Simulation summary

InAlSb2 [R3m], Pb substituting for Al, 1 in 7 | DFT-LDA | computed electronic gap between occupied and empty levels 0.000 eV
cubic ordered Ca3Sn0.5Ge0.5O [Fm-3m, no. 225] | r²SCAN | computed electronic gap between occupied and empty levels 0.127 eV
stishovite (silicon dioxide), Pd_Si defect, 1-in-8 replacement | HSE | computed electronic gap between occupied and empty levels 3.069 eV
hexagonal cesium nickel trichloride (CsNiCl3) [P63/mmc, no. 194] | HSE | computed electronic gap between occupied and empty levels 4.118 eV | maximum spin magnetic moment on a single atom 1.662 μ_B; vs measured: ordered moment = 0.9 μB (for Ni, neutron diffraction)
trigonal ordered Ga0.25Al0.75N [P3m1, no. 156], C_N defect (site 4 of 4), doped with 6.25% carbon and biaxially strained by +3% in the (0001) plane | GGA-PBEsol | computed electronic gap between occupied and empty levels 0.000 eV
tetragonal ZFO (ZnFe2O4) [I41/amd, no. 141], Co_Fe defect, 1-in-8 replacement | GGA-PBE (remark: doubtful: the moment doesn't fit the electron count, so bands are partly filled on this k-mesh) | computed electronic gap between occupied and empty levels 0.000 eV
rhombohedral ordered InP0.25As0.75 [R3m, no. 160], Se_As defect (site 1 of 3), 1-in-12 replacement | GGA-PBEsol | computed electronic gap between occupied and empty levels 0.000 eV
half-Heusler BiLuNi | GGA-PBEsol | computed electronic gap between occupied and empty levels 0.094 eV
tetragonal ordered Hf0.5Zr0.5SiO4 [I-4m2, no. 119], Sb_Si defect (site 2 of 2), 25% Sb doping | GGA-PBE | computed electronic gap between occupied and empty levels 0.000 eV
monoclinic ordered InP0.6Sb0.4 [Cm, no. 8], P_In^{0} defect (site 5 of 5), simulation box of 30 atoms | HSE | computed electronic gap between occupied and empty levels 0.060 eV
wurtzite gallium antimonide [P63mc, no. 186] | SCAN | computed electronic gap between occupied and empty levels 0.079 eV
S [P3221], Bi substituting for S, 1 in 27 | HSE06@PBE | computed electronic gap between occupied and empty levels 1.415 eV | total magnetic moment per cell 1 μ_B | maximum spin magnetic moment on a single atom 0.265 μ_B
TlBiSe2 [R-3m], Co substituting for Tl, under +2% of biaxial strain in the (0001) plane (on the ordered crystal's own axes), 1 in 7 | GGA-PBEsol (remark: doubtful: the moment doesn't fit the electron count, so bands are partly filled on this k-mesh) | computed electronic gap between occupied and empty levels 0.000 eV
rock salt cadmium(II) sulfide, Mn_Cd defect, 1-in-16 replacement | GGA-PBEsol (remark: doubtful: the moment doesn't fit the electron count, so bands are partly filled on this k-mesh) | computed electronic gap between occupied and empty levels 0.000 eV
monoclinic BaCClNS [P21/m, no. 11], As_C defect, 12.5% As doping | HSE06@PBE | computed electronic gap between occupied and empty levels 1.903 eV | total magnetic moment per cell 1 μ_B | maximum spin magnetic moment on a single atom 0.194 μ_B
trigonal ordered W0.75Mo0.25SeTe [P3m1, no. 156], V_Te^{0} defect (site 4 of 4), simulation box of 36 atoms | rev-vdW-DF2 | computed electronic gap between occupied and empty levels 0.000 eV
molybdenite (molybdenum(IV) sulfide) [P63/mmc, no. 194], V_Mo^{0} defect, +2.4% biaxial strain in the (0001) plane, 24-atom supercell | PBEsol0 (remark: doubtful: the moment doesn't fit the electron count, so bands are partly filled on this k-mesh) | computed electronic gap between occupied and empty levels 0.000 eV | total magnetic moment per cell 1.5 μ_B | maximum spin magnetic moment on a single atom 0.178 μ_B
trigonal Hg6S3Se2Te [P3m1, no. 156] | PBE+D3 | computed electronic gap between occupied and empty levels 0.000 eV
trigonal ordered In0.5Ga0.5Se0.75Te0.25 [P3m1, no. 156], Si_Ga defect (next to 1 In and 3 Se), 1-in-8 replacement | r²SCAN+D3(BJ) | computed electronic gap between occupied and empty levels 0.000 eV
Mo4S5Se3 [P3m1], Fe substituting for Mo (site 3 of 4), 8.33% Fe | vdW-DF-cx | computed electronic gap between occupied and empty levels 0.000 eV
monoclinic AlGa3N3P [Cm, no. 8], Zn_Ga defect (site 3 of 3), 5.56% Zn doping | GGA-PBEsol | computed electronic gap between occupied and empty levels 0.000 eV
orthorhombic barium titanium oxide (BaTiO3) [Cmm2, no. 35], N_O defect (6-fold site), +2.4% (110) epitaxial strain, dopant fraction 1/18 | HSE03 | computed electronic gap between occupied and empty levels 2.124 eV | total magnetic moment per cell 1 μ_B | maximum spin magnetic moment on a single atom 0.638 μ_B
monoclinic BiSb3Se2Te4 [Cm, no. 8], Sb_Te^{0} defect (site 1 of 4), simulation box of 30 atoms | PBE+D3(BJ) | computed electronic gap between occupied and empty levels 0.000 eV
germanium diselenide (GeSe2), Se_Ge^{0} defect in a sheet, simulation box of 36 atoms | GGA-PBE | computed electronic gap between occupied and empty levels 0.000 eV